formula, space group, system, functional, remark, surface formation energy [J/m2], lab value
tetragonal NiCoMn₂, P4/mmm, "(110) facet, 4.0 Å slab", GGA-PBEsol, -, 2.40, -
trigonal NiMnTe₂, P3̄m1, "(101̄0) facet, 13.9 Å slab", MACE-MPA-0 (machine-learned potential), -, 0.23, -
A7 Sb, -, "(0001) facet, 7.4 Å slab", PBEsol+SOC, doubtful: it includes the strain energy of another functional's geometry, 0.27, -
rhombohedral Sc₂O₃, R3̄c, "(101̄1) facet, 8.9 Å slab", MACE-MPA-0+D3(BJ) (machine-learned potential), -, 2.08, -
CdHg2Te3, P3m1, "(11-20) surface, 9.2 Å film", GGA-PBEsol, -, 0.20, -
tetragonal SnBa₂O₄, I4/mmm, "(001) facet, 6.7 Å slab", GGA-PBE, -, 0.46, -
orthorhombic TiSiO₄, Cmmm, "(010) facet, 6.3 Å slab", PET-OMAD-S (machine-learned potential), -, 0.83, -
Na, P63/mmc, "(0001) surface, 9.3 Å film", GGA-PBEsol, -, 0.23, Na (Im-3m): mean surface energy = 0.234 J/m² (estimated from the liquid's surface energy at the melting point)
CaZrBi2, R-3m, "(11-20) surface, 8.6 Å film", PET-OMAD-S (machine-learned potential), -, 0.73, -
trigonal Ga₃AsSb₂, P3m1, "(112̄0) facet, 6.4 Å slab", r2SCAN+D4, doubtful: it includes the strain energy of another functional's geometry, 0.69, -
MoNbAs2, P-3m1, "(10-10) surface, 14.4 Å film", r2SCAN+SOC, doubtful: it includes the strain energy of another functional's geometry, 1.38, -
tetragonal In₅As₃Sb₂, I4̄m2, "(100) facet, 4.4 Å slab", r²SCAN, -, 0.42, -
corundum-type In2O3, R-3c, "(0001) surface, 4.8 Å film", PET-OMat-S (machine-learned potential), -, 1.08, -
CoNiGeSi, P21, "(001) surface, 9.2 Å film", DFT-LDA, doubtful: it includes the strain energy of another functional's geometry, 1.55, -
orthorhombic AlGaScN₃, Imm2, "(010) facet, 8.8 Å slab", optB88-vdW, doubtful: it includes the strain energy of another functional's geometry, 1.28, -
trigonal GaInSb₂, P3m1, "(112̄0) facet, 4.5 Å slab", PBE+D3(BJ), -, 0.49, -
Si3C, Imm2, "(110) surface, 16.1 Å film", DFT-LDA, doubtful: it includes the strain energy of another functional's geometry, 1.69, -
rock-salt YN, Fm3̄m, "(110) facet, 6.9 Å slab", GGA-PBE, doubtful: it includes the strain energy of another functional's geometry, 1.99, -
rhombohedral AlInO₃, R3m, "(112̄0) facet, 9.7 Å slab", PBE+D3, doubtful: it includes the strain energy of another functional's geometry, 1.46, -
trigonal Mg₂AsI, P3m1, "(112̄0) facet, 8.2 Å slab", GGA-PBE, doubtful: it includes the strain energy of another functional's geometry, 0.42, -
monoclinic Mo₂Nb₂Ta₂C₃, C2/m, "(001) facet, 14.0 Å slab", GGA-PBEsol, -, 2.58, -
Mn3Ge, Pm-3m, "(111) surface, 8.3 Å film", WC, doubtful: it includes the strain energy of another functional's geometry, 2.22, -
monoclinic Ni₂Fe₅, C2/m, "(100) facet, 8.2 Å slab", GGA-PBEsol, -, 2.67, -
VMnP, P4/nmm, "(100) surface, 3.5 Å film", revPBE, doubtful: it includes the strain energy of another functional's geometry, 2.05, -